{"formula": "V2O5", "case": "sheet, +3% uniaxial strain along a shortest lattice vector, other dimensions held", "xc": "GGA-PBE", "strain energy per atom [meV atom⁻¹]": 6.881, "σ2D (uniaxial, tensile positive) [N/m]": 2.542}
{"formula": "SrSc2ZrO6", "sg": "P4/mmm", "xc": "GGA-PBEsol", "average electron effective mass [m_e]": 0.77}
{"formula": "InN", "sg": "F-43m", "case": "-3% biaxial strain in the (001) plane", "xc": "r²SCAN", "remark": "without LO-TO splitting", "highest optical phonon frequency at Γ [cm⁻¹]": 495, "measured": "InN (F-43m): highest zone-centre phonon 457 cm⁻¹ (film, Raman scattering)"}
{"formula": "Sr2IrO4", "sg": "I4/mmm", "case": "at 3 GPa", "xc": "r²SCAN", "DOS within ~0.2 eV of EF [states/eV per atom]": 0.494}